Computed values

formula; symmetry; system; experiment; method; result
CH8N4O4Te; P-1; +2% biaxial strain in the (100) plane; -; RS-DDH; calculated minimum direct band gap 6.237 eV
tetragonal Ge2SiN4; I-42d; +1% strain applied along the [001] axis; -; GW (G0W0 from r2SCAN); "calculated minimum direct band gap 4.678 eV; median optical transition energy 10.95 eV"
orthorhombic Co3Pt2PdNi2; Pmmm; -1.2% strain applied along the [001] axis; -; EAM (force field); V/N 12.3 Å³/atom
monoclinic PtAg2Sn4; C2/m; -; -; r2SCAN+SOC; density of states within about 0.2 eV of the Fermi energy 0.291 states/eV per atom
orthorhombic Al2PAs; Pmn2_1; +1.2% strain applied along the [010] axis; -; OFR2; hole conductivity effective mass (directional harmonic mean) 0.393 mₑ
rhombohedral Mg2ScNi9; R-3m; -; -; GAM; net magnetization 0.23 Bohr magnetons per atom
B2 TiRu; Pm-3m; -; volume = 14.47 Å³/atom (diffraction); r2SCAN; V/N 14.4 Å³/atom
orthorhombic Mn2Ni4PtPd; Pmmm; biaxially strained by +0.75% in the (001) plane; -; r2SCAN; "density of states within about 0.2 eV of the Fermi energy 0.539 states/eV per atom; degree of spin polarisation around E_F -29.72 %; maximum local spin moment 3.856 μB; energy relative to the unstrained structure 1.078 meV atom⁻¹; average in-plane normal stress (+ tensile, − compressive) 1.770 GPa"
rhombohedral Ni6In; R-3; -; -; PBEsol; "density of states within about 0.2 eV of the Fermi energy 1.564 states/eV per atom; degree of spin polarisation around E_F -58.57 %; maximum local spin moment 0.397 μB"
tetragonal HfCo2Al5; I4/mmm; -; -; PBEsol; "cell parameter a 3.940 angstrom; lattice parameter c 14.51 angstrom; crystallographic density D_x 6.359 g/cm³; nearest-neighbor distance averaged over all atoms 2.475 angstrom"
cubic SrPb3Po4; Pm-3m; -; -; B1WC; calculated minimum direct band gap 1.069 eV
monoclinic C12H9NOS2; P2_1/c; -; -; HSE06+D3; "calculated minimum direct band gap 3.686 eV; hole conductivity effective mass (directional harmonic mean) 2.044 mₑ"
InGaAl2N3P; Cm; -; -; vdW-DF; calculated E_g 0.18 eV
rhombohedral GeIrF6; R-3; -; -; r2SCAN; density of states within about 0.2 eV of the Fermi energy 0.315 states/eV per atom
V3FeAl2C2; P3m1; -1% biaxial strain in the (0001) plane; -; SOGGA; net magnetization 0.22 Bohr magnetons per atom
hexagonal CeNiGe; P6_3/mmc; -; CeNiGe (Pnma): volume = 18.83 Å³/atom (diffraction); PBEsol; V/N 18.5 Å³/atom